DFT results

We ran DFT-LDA on O3-NaRhO₂ and found that its calculated smallest valence-to-conduction band gap at the same k-point is 1.317 eV. In the lab, it shows a band gap of 1.8 eV (298 K, UV-vis diffuse reflectance).

We ran r2SCAN meta-GGA on TiCrCSi (R3m) (remark: doubtful: it includes the strain energy of another functional's geometry) and found that its formation enthalpy is -0.33 eV atom⁻¹.

We ran DFT (PBE) on cubic LiCo₃C (Pm3̄m) (spin polarisation off) and found that its lattice parameter a is 3.723 Å, its crystal density is 6.298 g/cc and its ⟨dNN⟩ is 2.016 Å.

When a 2D sheet of PtAsF (uniaxially strained in-plane by +3%, normal to a shortest lattice vector) is calculated with DFT-LDA, the strain energy per atom is 3.934 meV/atom and the 2D uniaxial stress σ (positive in tension) is 1.287 N/m.

When monoclinic CoNi₃Si₈ (C2/m) (applied [010]–[100] shear of +1.2%) is calculated with DFT (PBE), the mean density of states in a window of roughly ±0.4 eV centred on EF is 0.218 states/eV per atom, the strain energy per atom is 0.303 meV/atom and the shearing stress is 0.600 GPa.

When monoclinic ZrTi₂PdSi₄ (Pm) (uniaxial strain ∥ [010]: +1.5%) is calculated with DFT (PBEsol), the V/N is 15.5 Å³/atom.

We ran DFT (PBEsol) on rhombohedral Al₂AsSb (R3m) (biaxially strained by +2.4% in the (101̄0) plane, cell otherwise fixed) and found that its calculated bandgap is 0.15 eV.

When matlockite-type BaFCl (biaxially strained by +1.6% in the (001) plane) is calculated with HSE06@PBE, the calculated bandgap is 6.94 eV.